First-principles data

Experiment gives unstrained Cu (Fm-3m) a volume of 11.58 Å³/atom (diffraction). With GFN1-xTB (tight binding), we obtain for Cu (+1.5% equibiaxial strain in (001)) a V/N of 14.1 Å^3/atom.
With PBE, we obtain for SnSi3 (space group P-4m2) (+1.5% biaxial strain in the (001) plane) a V/N of 24.3 Å^3/atom.
In experiments on BAs (F-43m), the volume is 13.63 Å³/atom (diffraction). With LDA, we obtain for wurtzite BAs (space group #186) a V/N of 13.4 Å^3/atom.
As measured, CuScO2 (R-3m) has a volume of 12.75 Å³/atom (diffraction). Calculations on delafossite CuScO2 (space group #166) with LDA yield a V/N of 12.1 Å^3/atom.